Computed values

InTi₂N (No. 194) | PBEsol | ρ(300 K) 31.5 uOhm cm
rock-salt ZrC (Fm-3m) | PBEsol | ρ(300 K) 16.1 uOhm cm; vs experiment: resistivity = 42 μΩ cm (cubic (A1))
Ti₂CN (No. 129), 2 + 2 superlattice | r2SCAN | ρ(300 K) 16.5 uOhm cm
rock-salt titanium(IV) carbide (No. 225), -1% uniaxial strain along [111] | r2SCAN | ρ(300 K) 11.6 uOhm cm; vs experiment: unstrained TiC (cubic, Fm-3m): resistivity = 52.5 μΩ cm
NaAlGa (P4/nmm), on the lattice of NaAlSi | PBEsol (remark: doubtful) | ρ(300 K) 24.5 uOhm cm
YNi2Si2 (I4/mmm) | PBEsol | ρ(300 K) 16.6 uOhm cm
platinum (No. 225), +1.5% biaxial strain in the (001) plane | r2SCAN | ρ(300 K) 11.0 uOhm cm; vs experiment: unstrained Pt (face-centered cubic, Fm-3m): resistivity = 10.6 μΩ cm
MoTaC₂ (No. 187) | r2SCAN | ρ(300 K) 37.5 uOhm cm
titanium (No. 191) | PBEsol | ρ(300 K) 50.6 uOhm cm; vs experiment: Ti (P63/mmc): resistivity = 43.5 μΩ cm (298 K, electrical conductivity)
NbTa (Pm-3m), on the lattice of NbW | r2SCAN | ρ(300 K) 12.7 uOhm cm; vs experiment: unstrained Nb0.5Ta0.5 (alloy, Im-3m): resistivity = 16.66 μΩ cm (300 K, drawn wire)
3R-calcium disilicide (No. 166), +1.2% uniaxial strain along [11-20] | PBEsol | ρ(300 K) 33.4 uOhm cm; vs experiment: unstrained CaSi2 (3-layer polytype, R-3m): resistivity = 33.2 μΩ cm (polycrystal, 273 K)
NaCl-type lanthanum monotelluride, -4.5% biaxial strain in the (111) plane | r2SCAN (remark: doubtful) | ρ(300 K) 23.4 uOhm cm; vs experiment: unstrained LaTe (NaCl type, Fm-3m): resistivity = 50 μΩ cm
Mo₂AsN (No. 187) | PBEsol | ρ(300 K) 28.1 uOhm cm
AlIrWTi (No. 216) | r2SCAN | ρ(300 K) 36.1 uOhm cm
palladium (No. 225), at 4 GPa | PBEsol | ρ(300 K) 7.6 uOhm cm; vs experiment: Pd (Fm-3m) at ambient pressure: resistivity = 10.54 μΩ cm (293 K)
AlB2-type niobium diboride, +1% uniaxial strain along [11-20] | r2SCAN | ρ(300 K) 10.1 uOhm cm; vs experiment: unstrained NbB2 (AlB2 type, P6/mmm): resistivity = 32 μΩ cm (298 K)